Simulation summary

crystal  symmetry  functional  calculated bandgap [eV]  measured
NaTh₂(AsO₄)₃  Cc  r²SCAN  4.85  -
Ba₄CuScHf₂O₉Se  P4/nmm  r²SCAN  1.97  -
GdIn₁₇As₆Se₃₆  P1  HSE06  1.45  -
Y₂ThGeON₄  I4/mcm  HSE06  3.55  -
BaO2  Pa-3  HSE06  4.42  -
lithium zirconate (Li₂ZrO₃)  C2/m  HSE06  5.78  Li2ZrO3 (C2/c): smallest direct gap = 5.5 eV (powder, UV-vis diffuse reflectance)
K9BaO(CN2)4F  P2  r²SCAN  3.24  -
KGaGe₄Se₁₀  I-4  HSE06  2.65  -
TaVO₅  P4/n  r²SCAN+U  2.34  -
Mg₃MoN₄  I-43m  HSE06  2.03  -
SrZnO2  Pnma  HSE06  3.90  SrZnO2 (Pnma): band gap = 3.95 eV (nanostructure, optical absorption edge)
La₃Lu₃MoSb₂  P-62m  PBEsol  0.00  -
Mg₇Hg₆ReTe₁₄  R3  HSE06  0.62  -
ZnMo₂O₇  P2₁  HSE06  4.86  -
ScAl₃N₄  Cmmm  HSE06  2.96  -
MgPdTe₂  P4/mmm  HSE06  0.00  -